Calculated properties

We ran DFT (PBE) on Tb$_4$Ni$_3$Bi$_8$ in P$\bar{4}$m2, tetragonal and found that its energy of formation is -0.49 eV per atom. Measurements on unstrained TiC (Fm-3m) find a volume of 10.13 Å³/atom (diffraction). When rock-salt titanium carbide (under biaxial strain of +2% in the (111) plane) is calculated with DFT (PBE), the volume is 10.5 Å³ per atom. When SnGeO$_2$ in P4/nmm, tetragonal is calculated with PBE0@PBE, the calculated band gap is 1.54 eV. We ran DFT (PBEsol) on Cu6GaPb in Pmm2 and found that its density of states within about 0.2 eV of the Fermi level is 0.293 states/eV per atom. We ran rev-vdW-DF2 on Ge$_2$Si in I$\bar{4}$m2, tetragonal (under biaxial strain of -1% in the (110) plane) and found that its volume is 22.4 Å³ per atom. We ran SevenNet-0 (machine-learned potential) on KLaHf$_2$O$_6$ in Pmm2, orthorhombic and found that its shear modulus (Hill average) is 72.36 GPa, its Young's modulus (Hill average) is 185.9 GPa, its Poisson's ratio (Hill average) is 0.285, its longitudinal speed of sound in a polycrystal is 5.692 km/s, its transverse speed of sound in a polycrystal is 3.123 km/s and its elastic Debye temperature is 428.8 K. We ran LAK on HfNb$_3$Si$_3$Ge in Pm, monoclinic (uniaxial strain ∥ [010]: +1%) and found that its density of states within about 0.2 eV of the Fermi level is 0.515 states/eV per atom, its energy relative to the unstrained cell is 0.920 meV/atom and its uniaxial stress, positive in tension is 1.780 GPa. When Cs$_2$AgInI$_6$ double perovskite is calculated with HSE06 hybrid DFT, the calculated smallest direct gap is 0.198 eV.